* rock-salt InAs [Fm-3m]: PBE+D3(BJ) mean density of states in a window of roughly ±0.2 eV centred on E<sub>F</sub> 0.574 states/eV per atom, average v<sub>F</sub> 8.375 10⁵ m/s, G<sub>H</sub> 28.52 GPa, E<sub>VRH</sub> 75.32 GPa, elastic stiffness constant C<sub>11</sub> 152.3 GPa, elastic stiffness constant C<sub>12</sub> 28.66 GPa [experimental value: InAs (F-43m): shear modulus = 28 GPa, Young's modulus = 74 GPa]
* ordered Ga<sub>0.5</sub>Al<sub>0.5</sub>N [P3m1]: r²SCAN atomic volume 11 Å³ per atom
* SnPtS<sub>4</sub> [P2/m], -1% isotropic strain within the (100) plane: GGA-PBE calculated minimum direct band gap 1.190 eV
* K2GeAs2 [Ibam], +3% biaxial strain in the (001) plane: GGA-PBEsol length of lattice vector a 7.151 Å, cell parameter along the b axis 13.67 Å, c-axis lattice parameter 6.504 Å, crystal density 3.141 g cm⁻³, mean nearest-neighbour (NN) spacing 2.862 Å, shortest K–neighbor distance in the first coordination shell 3.451 Å [experimental value: K2GeAs2 (Ibam): a = 7.028, b = 13.292, c = 6.548 Å (diffraction, on the paper's own axes)]
* ordered AgTa<sub>0.5</sub>Nb<sub>0.5</sub>O<sub>3</sub> [R3], +1.2% isotropic strain within the (0001) plane: GGA-PBEsol ε<sub>zz</sub> (z normal to the (0001) plane) -1.310 %
* Pb2ZrTiO6 [P4/mbm]: LDA+U (remark: doubtful) effective mass of electrons 0.77 m_0
* WMoCo<sub>5</sub>Ir [Amm2]: PET-OMat-S (machine-learned potential) E<sub>f</sub> -0.1 eV atom⁻¹
* VMoCl<sub>6</sub> [P-31m], -1% isotropic strain within the (10-10) plane: rVV10 net magnetic moment μ 0.4 μ_B/atom
* ordered PdTe<sub>0.5</sub>Se<sub>0.5</sub> [P-6m2], at 3 GPa: r²SCAN mean density of states in a window of roughly ±0.4 eV centred on E<sub>F</sub> 0.676 states/eV per atom
* LuGaO3 [P63/mmc]: HSE06@PBE calculated band gap 4.3 eV
* ordered Sn<sub>0.5</sub>Si<sub>0.5</sub>O<sub>2</sub> [P-42<sub>1</sub>m]: rigid-ion Morse (force field) atomic volume 10 Å³ per atom
* CoPt<sub>2</sub>Ni<sub>3</sub> [Cm]: GGA-PBEsol net magnetic moment μ 0.7 μ_B/atom
* VBrCl [Cm], -1% uniaxial deformation along [100]: PBE+D3(BJ) length of lattice vector a 5.986 Å, cell parameter along the b axis 3.681 Å, c-axis lattice parameter 6.028 Å, crystal density 4.161 g cm⁻³, mean nearest-neighbour (NN) spacing 2.504 Å, shortest Br–neighbor distance in the first coordination shell 2.576 Å
* LiCuCl2 [P4/mmm]: GGA-PBEsol calculated minimum direct band gap 1.897 eV
* cubic K<sub>3</sub>Bi: GW (G₀W₀@PBEsol) calculated band gap 0.8 eV
* ordered Mg<sub>0.5</sub>Zn<sub>0.5</sub>Se [P3m1], +1.6% biaxial (0001) strain at constant perpendicular cell length: vdW-DF-cx lowest zone-centre optic mode frequency (negative when imaginary) 56.15 cm⁻¹
* ZrCoSi<sub>2</sub> [Pmn2<sub>1</sub>]: PET-OMat-S (machine-learned potential) incompressibility 157 GPa
* PbTi2NbO6 [R32]: GGA-PBE crystal density 6.810 g cm⁻³, mean nearest-neighbour (NN) spacing 2.006 Å, length of lattice vector a 5.715 Å, c-axis lattice parameter 12.72 Å, mean bond length between the Nb site and its 12 nearest neighbours 2.657 Å
* BiSbSe<sub>3</sub>, 2D form, in-plane ε<sub>xx</sub> = ε<sub>yy</sub> = +2%: HSE (remark: doubtful) EA 5.1 eV
* AgLiS [Cmcm], -2% biaxial strain in the (010) plane: PBE+D3(BJ) calculated minimum direct band gap 1.507 eV
* Sc2YAlO6 [P-6m2], at 16 GPa: HSE calculated band gap 5.3 eV
* ordered Hf<sub>0.25</sub>Zr<sub>0.5</sub>Ti<sub>0.25</sub>Se<sub>2</sub> [P2/m], -1% isotropic strain within the (100) plane: r2SCAN+D3(BJ) length of lattice vector a 6.163 Å, cell parameter along the b axis 3.684 Å, c-axis lattice parameter 12.75 Å, crystal density 5.968 g cm⁻³, mean nearest-neighbour (NN) spacing 2.618 Å, shortest Zr–neighbor distance in the first coordination shell 2.651 Å
* Ag<sub>5</sub>Ti<sub>2</sub>F<sub>13</sub> [C2/m]: PET-MAD-S 1.6 (machine-learned potential) atomic volume 13 Å³ per atom
* VNb<sub>2</sub>N<sub>3</sub> [P-62m]: GGA-PBE atomic volume 10 Å³ per atom
* VNbO2Se2 [Cmmm]: GGA-PBEsol E<sub>f</sub> -1.5 eV atom⁻¹
* Pb2TiSnO6 [Pmm2]: LDA directionally averaged hole effective mass (harmonic mean) 0.533 m_0
* ZnSO4 [F-43m]: GGA-PBE effective mass of electrons 0.51 m_0
* Ruddlesden-Popper Ba2ZrO4 [I4/mmm], +3% uniaxial strain along [110]: PET-OMAD-S+D3(BJ) (machine-learned potential) E<sub>strain</sub> 7.107 meV atom⁻¹, uniaxial stress (tension positive) 4.561 GPa
* Li<sub>2</sub>FeZrF<sub>8</sub> [I-4]: r²SCAN max. atomic spin moment m<sub>s</sub> 3.730 μB
* rutile NbO<sub>2</sub> [P4<sub>2</sub>/mnm]: GGA-PBE atomic volume 12 Å³ per atom [experimental value: NbO2 (I41/a): volume = 11.72 Å³/atom (diffraction)]
* TiNbO<sub>4</sub> [I-4m2]: GGA-PBE net magnetic moment μ 0.1 μ_B/atom
* In2GaNAs2 [Imm2]: SevenNet-0 (machine-learned potential) E<sub>f</sub> 0.0 eV atom⁻¹